* antifluorite K2O (Fm-3m), neutral Cu interstitial, 48-atom cell, K-rich: PBEsol formation energy 2.9 eV
* Fe₂SeTe (P6̄m2): PET-OMat-S (machine-learned potential) bulk modulus 60 GPa
* Fe-Co compound Fe₄Co (R3̄m), (101̄1) surface plane, 6.2 Å thick layer: PBE (remark: doubtful) work function 4.4 eV
* hafnium iridium rhodium arsenide (HfIr₃Rh₃As₄) (Amm2): PBE volume 16 Å³/atom
* Si (Ia-3), (110) surface, 7.1 Å film, hydrogen-capped: r²SCAN ionization energy 4.8 eV
* scandium gallium oxide (ScGaO₃) (R3c), point defect N_O, with 16.7% nitrogen: PBE calculated widest gap near the Fermi level 1.928 eV, calculated gap between filled and empty levels 0.541 eV
* MoSi3C4 (Cm), P substituting for Si (site 5 of 6), 1 in 12: PBEsol density of states within about 0.4 eV of the Fermi level 0.259 states/eV per atom
* WMoScCsO₈ (P3m1): MACE-MPA-0 (machine-learned potential) volume 22 Å³/atom
* Ge₃Si₁₁ (Cm), point defect Ga_Ge (site 2 of 3), site fraction 1/6: r²SCAN (remark: doubtful: the k-points may have missed a band edge, or a crossing of bands) calculated widest gap near the Fermi level 0.396 eV
* Ga₂PAs (Pmn2₁), (100) surface plane, 4.0 Å thick layer: PBE electron affinity 3.7 eV
* chromium metal (Im3̄m), (111) surface plane, 5.7 Å thick layer: AM05 (remark: doubtful) calculated band gap 0.0 eV; vs lab value: bulk Cr (Im-3m): band gap 0 eV (a metal, no gap)
* SnSiGe₂ (P3m1), neutral point defect Siᵢ, 36-atom cell, μ_i = μ_i(pure element): PBEsol formation energy 2.2 eV
* tantalum tungsten titanium carbide (Ta₂W₂TiC₅) (I4/mmm), (110) surface plane, 4.4 Å thick layer: r²SCAN (remark: doubtful: it includes the strain energy of another functional's geometry) surface energy 1.5 J/m2
* rock-salt AlAs (Fm-3m), (110) surface, 13.0 Å film: SCAN (remark: doubtful: it includes the strain energy of another functional's geometry) surface energy 0.7 J/m2
* Sr2ZrTiO6 (I4/m), (100) surface, 11.1 Å film: LDA calculated smallest direct gap 3.071 eV
* Ga-Ti compound GaTi (R3̄m): PBEsol volume 15 Å³/atom
* scandium aluminum nitride (Sc₂AlN₃) (I4/mmm), (110) surface plane, 6.6 Å thick layer: PBE mean distance to the nearest neighbour 2.065 Å, distance between the film's outermost nuclei 4.441 Å, shortest distance between two atoms 1.953 Å
* tantalum molybdenum nitride (TaMoN) (P4/nmm), (100) surface plane, 6.2 Å thick layer: PBE mean distance to the nearest neighbour 2.100 Å, distance between the film's outermost nuclei 4.651 Å, shortest distance between two atoms 2.005 Å
* PbGeSSe (Pmn2₁), (100) surface plane, 8.1 Å thick layer: LDA ionization energy 5.0 eV
* Y-In compound YIn₃, slab model of the (111) surface, thickness of about 11 Å, with substitution of the outermost In by Tl: PBE mean distance to the nearest neighbour 3.228 Å, height between the outermost atoms 8.620 Å, distance from a replaced site to the nearest atom of the rest of the film 3.311 Å
* indium gallium aluminum phosphide (InGaAlP₃) (Cm), (010) surface plane, 6.0 Å thick layer: HSE06@PBE ionization energy 5.9 eV
* In₂Al₄Te₃Se₃, 2D slab: PET-MAD-S 1.6 (machine-learned potential) energy of mixing from In2TeSe and Al2TeSe as such sheets 5.124 meV/atom
* Mo₂W₂Se₃STe₄, 2D slab: Stillinger-Weber (force field) energy of mixing from WMoS2Te2 and WMoSe2Te2 as such sheets 1.065 meV/atom
* δ′-niobium mononitride (P6₃/mmc): r²SCAN volume 11 Å³/atom; vs lab value: volume 10.55 Å³/atom (diffraction)
* BiSrTe₂F, neutral point defect Te_Bi in a sheet, 20-atom cell, μ_i = μ_i(pure element): LDA (remark: doubtful: it includes the strain energy of another functional's geometry) formation energy 1.1 eV
* B1 magnesia, (110) surface plane, 9.0 Å thick layer: PBE+D3(BJ) calculated smallest direct gap 2.042 eV; vs lab value: bulk MgO (rocksalt, Fm-3m): band gap 7.5 eV (approximate value)
* hexagonal GST-147, point defect Pb_Sb (site 1 of 2), site fraction 1/16: LDA (remark: doubtful: it includes the strain energy of another functional's geometry) substitution energy -0.4 eV
* ZnCd₂S₂Se (Cm), (010) surface plane, 8.0 Å thick layer: LDA ionization energy 6.0 eV
* silicon dioxide, slab model of the (0001) surface, thickness of about 7 Å, with substitution of the outermost O by Se: PBE+D3(BJ) electron affinity 4.0 eV
* caesium hexafluorosilicate (Fm3̄m), (110) surface plane, 6.3 Å thick layer: PBEsol electron affinity 1.2 eV
* Ti₂GeSi₃ (P2), point defect Bi_Ge (site 1 of 2), site fraction 1/6: PBEsol density of states within about 0.4 eV of the Fermi level 0.346 states/eV per atom
* yttrium indium gallium oxide (YInGa₂O₆) (R3), neutral point defect Y_In, periodic cell with 40 atoms: PBEsol calculated widest gap near the Fermi level 2.408 eV, calculated gap between filled and empty levels 2.408 eV